PET-OMat-S+D3(BJ) (machine-learned potential) gives BiNbCl8 (bismuth niobium chloride) [C2/m] a volume of 28.4 Å³/atom. In experiments on unstrained BaSe3 (P-421m), the smallest direct gap is 1.7 eV (powder, optical absorption edge). GLLB-SC predicts that BaSe3 (barium triselenide) [P-421m] (+3% uniaxial strain along [100], other dimensions held) has a computed smallest direct gap of 1.913 eV. PET-OMat-S (machine-learned potential) predicts that beta-niobium subnitride [P-31m] has a volume of 13.8 Å³/atom. r²SCAN+D3(BJ) predicts that antifluorite dipotassium selenide (on the lattice of K2S) (remark: without LO-TO splitting) has a highest optical phonon frequency at Γ of 159 cm⁻¹. DFT (r2SCAN) predicts that an ultrathin sheet of In3Se2S (remark: doubtful) has an electron affinity of 4.36 eV. LDA+SOC predicts that Cd4S3Se [P-43m] has a mh* (harmonic average over directions) of 0.170 m0. DFT (r2SCAN) predicts that HfGeO4 (hafnium germanate) [P-4m2] (at 3 GPa) (remark: doubtful) has a mh* (harmonic average over directions) of 1.600 m0. PET-OMat-S (machine-learned potential) predicts that cubic Laves phase CaPt2 has a Voigt–Reuss–Hill shear modulus of 52.63 GPa, a Hill Young's modulus EH of 138.6 GPa, a C11 of 181.6 GPa, a C12 of 98.35 GPa, a C44 of 61.58 GPa and a polycrystalline Poisson's ratio ν (Hill average) of 0.317.